GeAsSe (Pnna): theory against experiment

Volume: calculated: HSE06+D3 24.03 Å³/atom; LDA 23.88 Å³/atom; HSEsol 25.78 Å³/atom; rVV10 26.66 Å³/atom; PBE+D3(BJ) 24.93 Å³/atom; PET-MAD-S 1.6+D3(BJ) (machine-learned potential) 25.67 Å³/atom; r²SCAN+rVV10 25.7 Å³/atom; BEEF-vdW 29.19 Å³/atom; r²SCAN 27.05 Å³/atom; PET-OMat-S+D3(BJ) (machine-learned potential) 25.27 Å³/atom; PET-OMAD-S+D3(BJ) (machine-learned potential) 23.16 Å³/atom; rev-vdW-DF2 25.82 Å³/atom; r²SCAN+D4 25.95 Å³/atom; r²SCAN+D3(BJ) 25.64 Å³/atom | expt.: 24.94 Å³/atom (diffraction)
Density: calculated: r²SCAN+rVV10 4.88 g/cm³; PBE+D3(BJ) 5.03 g/cm³; HSE06+D3 5.22 g/cm³; r²SCAN+D4 4.83 g/cm³; r²SCAN+D3(BJ) 4.883 g/cm³; HSEsol 4.86 g/cm³; r²SCAN 4.64 g/cm³ | expt.: 5.03 g/cm³ (X-ray density, X-ray diffraction)